First-principles data

Task: estimate the HSE06@PBE result for Li2NbBiO6 [R3].
Answer: calculated smallest direct gap 2.870 eV

Q: What does DFT (PBEsol) give for thortveitite-type Mg2As2O7 (-1.6% uniaxial strain along [100])?
A: The volume is 11.8 Å³ per atom.
Measurements on unstrained Mg2As2O7 (C2/m) find a volume of 11.77 Å³/atom (diffraction).

Task: estimate the PBE+D3(BJ) result for ZnGeN2 [R3m].
Answer: shear modulus (Hill average) 76.00 GPa, Young's modulus (Hill average) 196.1 GPa, elastic constant C11 274.2 GPa, elastic constant C12 113.1 GPa, elastic constant C13 78.81 GPa and elastic constant C33 309.8 GPa

Q: What does PET-OMat-S (machine-learned potential) give for ordered Hf0.5Zr0.5CuSi2 [P4mm] (+1% biaxial strain in the (001) plane)?
A: The energy relative to the unstrained cell is 2.543 meV/atom and the mean in-plane stress, positive in tension is 2.591 GPa.

Q: What does DFT (PBEsol) give for ordered Mg0.6Zn0.4O [R-3m]?
A: The hole mass (harmonic mean over directions) is 1.098 m_e.

Task: estimate the GFN1-xTB (tight binding) result for ordered Si0.5Ge0.5 [I-4m2] (+3% uniaxial strain along [110], other dimensions held).
Answer: energy relative to the unstrained cell 7.425 meV/atom and uniaxial stress, positive in tension 3.384 GPa

Q: What does PET-OMat-S (machine-learned potential) give for AlBNAs [R3m]?
A: The elastic constant C44 is 69.48 GPa.

Q: What does HSE06@PBE give for W2MoO9 [Cmmm] (-4.5% biaxial strain in the (010) plane)?
A: The calculated smallest direct gap is 2.531 eV.

Task: estimate the HSE06 hybrid DFT result for 1T-HfSe2 [P-3m1].
Answer: calculated band gap 0.91 eV
Experiment gives HfSe2 (P-3m1) a band gap of 1.13 eV.

Task: estimate the rigid-ion Morse (force field) result for Mg2ZnO3 [I4/mmm] (-1.6% biaxial strain in the (001) plane).
Answer: energy relative to the unstrained cell 5.351 meV/atom and mean in-plane stress, positive in tension -5.961 GPa

Task: estimate the LDA (VWN) result for MnFeNi2 [Pmmm] (-2% biaxial strain in the (001) plane).
Answer: net magnetic moment 0.00 μB per atom

Task: estimate the r2SCAN meta-GGA result for K2NaAlF6 [Fm-3m] (remark: doubtful).
Answer: hole mass (harmonic mean over directions) 3.603 m_e